{"compound": "Ga3AlNAs3", "space_group": "Cm", "method": "HSE06", "V/N [A^3/atom]": 19.4}
{"compound": "alpha-lead dioxide", "space_group": "#60", "system": "-0.5% uniaxial deformation along [100]", "method": "vdW-DF3-opt2", "V/N [A^3/atom]": 14.0, "observed": "unstrained PbO2 (Pbcn): volume = 13.49 Å³/atom (diffraction)"}
{"compound": "Ta2W2Ti", "space_group": "C2/m", "method": "r2SCAN", "⟨d⟩ from the Ti site to its 8 NNs [Å]": 2.811}
{"compound": "Co2NiPt2Cu", "space_group": "I4/mmm", "method": "r2SCAN", "formation energy from the elements [eV per atom]": -0.11}
{"compound": "hexagonal SeZr", "space_group": "#186", "method": "SevenNet-0 (machine-learned potential)", "formation energy from the elements [eV per atom]": -0.82}
{"compound": "rhombohedral Cu3K3P2", "space_group": "#166", "method": "PBEsol", "formation energy from the elements [eV per atom]": -0.31}
{"compound": "tetragonal CPdSc3", "space_group": "#140", "method": "HSE06", "remark": "doubtful: it includes the strain energy of another functional's geometry", "formation energy from the elements [eV per atom]": -0.75}
{"compound": "monoclinic NaO2Y", "space_group": "#12", "method": "r2SCAN", "⟨d⟩ from the Na site to its 2 NNs [Å]": 2.519}
{"compound": "N", "space_group": "Immm", "system": "at 1.5 GPa", "method": "vdW-DF3-opt1", "V/N [A^3/atom]": 16.1}
{"compound": "CdHg3TeSSe2", "space_group": "Amm2", "method": "HSE06", "remark": "doubtful: it includes the strain energy of another functional's geometry", "formation energy from the elements [eV per atom]": -0.35}
{"compound": "tetragonal CdNaPTe4", "space_group": "#82", "method": "vdW-DF3-opt2", "V/N [A^3/atom]": 36.6}
{"compound": "hexagonal SiSn", "space_group": "#186", "system": "+2% isotropic strain within the (0001) plane", "method": "HSE06", "theoretical band gap Eg [eV]": 0.52}